Task: estimate the r²SCAN+U result for CaF6NaPu (#143).
Answer: computed direct gap Eg^dir 1.87 eV and computed electronic band gap Eg with SOC included 1.74 eV

Q: What does DFT (r2SCAN) give for BaGe2HfO7 (#5)?
A: The mean Bader basin volume V_Bader of Ba is 23.1 Å^3, the mean Bader basin volume V_Bader of Hf is 10.4 Å^3, the mean Bader basin volume V_Bader of Ge is 8.0 Å^3 and the mean Bader basin volume V_Bader of O is 15.5 Å^3.

Q: What does DFT (r2SCAN) give for Mg14SiZn (#38)?
A: The principal component of the electric field gradient at the zinc site is 2.41 ×10²¹ V/m², the asymmetry parameter of the electric field gradient at Zn is 0.50, the unsigned quadrupole coupling constant (QCC) of Zn is 7.10 MHz, the highest Zn NQR frequency is 2.04 MHz, the principal component of the electric field gradient at the silicon site is 0.78 ×10²¹ V/m² and the asymmetry parameter of the electric field gradient at Si is 0.16.

Q: What does DFT (r2SCAN) give for Ge3Ni4Si (#11)?
A: The number of 3d electrons per nickel atom in filled states is 8.9, the DOS-weighted average of E − EF over occupied Ni 3d states is -2.69 eV, the number of 4s electrons per germanium atom in filled states is 1.5, the DOS-weighted average of E − EF over occupied Ge 4s states is -9.26 eV, the number of 4p electrons per germanium atom in filled states is 2.9 and the DOS-weighted average of E − EF over occupied Ge 4p states is -4.32 eV.

Task: estimate the DFT (r2SCAN) result for Nb9Te8 (P1).
Answer: DOS(EF) 0.50 per eV per atom

Q: What does hybrid DFT (HSE06) give for Br2Cl2CuRb2 (#64)?
A: The computed direct gap Eg^dir is 2.37 eV.
As measured, Br2Cl2CuRb2 (Cmce) has an optical gap of 1.88 eV (powder, called the band gap by the source).

Task: estimate the DFT (r2SCAN) result for Ir5Y2Zn5 (#47).
Answer: real relative permittivity (n² − k²) at 633 nm -7.6 and ε″(633 nm) 18

Task: estimate the DFT (r2SCAN) result for Na3O8Sr3Tc (#166).
Answer: electron effective mass mn* (density of states) 11 m₀, effective density of states for electrons at T = 300 K 8.8e+20 cm^-3, energy of the next conduction band above the lowest one 0.00 eV, hole mass 3.2 m₀, mdh* 5.6 m₀ and effective density of states in the valence band at 300 K 3.3e+20 cm^-3

Task: estimate the hybrid DFT (HSE06) result for S4Se2VW2 (#156).
Answer: computed band gap 0.70 eV

Q: What does r²SCAN+rVV10 shifted to the HSE06 gap give for C28H18Br4CoF2N2O2 (#5)?
A: The refractive index for 589 nm light polarised parallel to the b-axis is 1.75, the refractive index at 589 nm for light polarized along c is 1.79 and the refractive index at 589 nm normal to the bc plane is 2.06.

Q: What does DFT (r2SCAN) give for AlOY3 (#63)?
A: The unsigned quadrupole coupling constant (QCC) of O is 0.538 MHz and the highest O NQR frequency is 0.159 MHz.

Task: estimate the r²SCAN+rVV10 shifted to the HSE06 gap result for HfTiN2Br2 (Pmm2).
Answer: long-wavelength refractive index 2.46, high-frequency dielectric constant 6.06, refractive index n (λ = 589 nm) 2.81, birefringence Δn at long wavelengths 0.405, optical birefringence at 589 nm 0.949 and photon energy at which the direct absorption coefficient reaches 1 μm⁻¹ 2.06 eV

Task: estimate the DFT (r2SCAN) result for AlGa5 (#11).
Answer: principal component of the electric field gradient at the aluminum site 1.10 ×10²¹ V/m², asymmetry parameter of the electric field gradient at Al 0.39, unsigned quadrupole coupling constant (QCC) of Al 3.90 MHz and highest Al NQR frequency 1.14 MHz

Q: What does DFT (r2SCAN) give for Au5O2Rb7 (#71)?
A: The computed direct gap Eg^dir is 0.89 eV and the computed electronic band gap Eg with SOC included is 0.71 eV.

Task: estimate the DFT (r2SCAN) result for Cu2Pd2Zn3 (#12) (remark: metallic, and in good metals electrons carry most of the heat).
Answer: K/G 4.07, longitudinal wave speed cL 4.54 km s⁻¹, transverse wave speed cT 1.95 km s⁻¹, vm 2.21 km s⁻¹, Debye temperature (ΘD) 278 K and minimum lattice thermal conductivity κ_min 0.84 W m⁻¹ K⁻¹

Task: estimate the DFT (r2SCAN) result for BaInPt (#198).
Answer: unscreened free-carrier plasma energy ħω_p 3.03 eV, lowest bulk plasmon energy 9.41 eV, solar absorptance at zero transmittance 52 %, visible transmittance T_vis at a film thickness of 10 nm 33 % and avg. Im ε_inter for λ from 800 to 2500 nm 18